hybrid DFT (HSE06) predicts that W2TiMoSe8 (P3m1) has a calculated smallest direct gap of 1.327 eV.

DFT (PBEsol) predicts that MgZrO3 (Amm2) has a calculated smallest direct gap of 2.502 eV.

hybrid DFT (HSE06) gives Mg2PbHg4S7 (R3m) a calculated smallest direct gap of 1.153 eV.

LC-ωPBE predicts that HfPtSe4 (P1) has a calculated smallest direct gap of 5.236 eV.

rVV10 predicts that Si2H7NS (Cc) (+1.5% biaxial strain in the (001) plane, other dimensions held) has a calculated smallest direct gap of 2.730 eV.

M06-2X predicts that ordered Hf2Zr0.5Ti0.5N2O3 (Cm) has a calculated smallest direct gap of 6.724 eV and a median energy of the optical transitions of 11.92 eV.

DD-r²SCANH predicts that Sb2O3 (P-421c) has a calculated smallest direct gap of 3.946 eV. Experiment gives Sb2O3 (Pccn) a band gap of 3.32 eV (powder, UV-Vis diffuse reflectance).

HISS predicts that C28H16S2 (P21/c) (at 1.5 GPa) has a calculated smallest direct gap of 2.963 eV.

B3PW91 gives CH4N2S (Pmc21) a calculated smallest direct gap of 4.982 eV.

LC-ωPBE predicts that MgZn2SeTe2 (P3m1) has a calculated smallest direct gap of 6.131 eV.

M11 gives C7Cl9N (Fdd2) a calculated smallest direct gap of 9.333 eV.

evGW0@r²SCAN predicts that La2GeBr2 (P-3m1) (at the lattice parameters of La2SiBr2) has a calculated smallest direct gap of 0.844 eV.

TASK gives GaS (R-3m) a calculated smallest direct gap of 3.030 eV. Experimentally, GaS (3-layer polytype, R-3m) has a band gap of 2.55 eV (film, room-temperature photoluminescence).

DFT (r2SCAN) gives In5GaP4Sb2 (Cm) ((001) biaxial strain, ε = -0.8%) a calculated smallest direct gap of 0.151 eV.

revM06 gives C8H26Al2N4 (P-1) (under 3 GPa pressure) a calculated smallest direct gap of 7.107 eV.

hybrid DFT (HSE06) gives ordered GeTe0.5S1.5 (C2) a calculated smallest direct gap of 2.774 eV and a median energy of the optical transitions of 6.156 eV.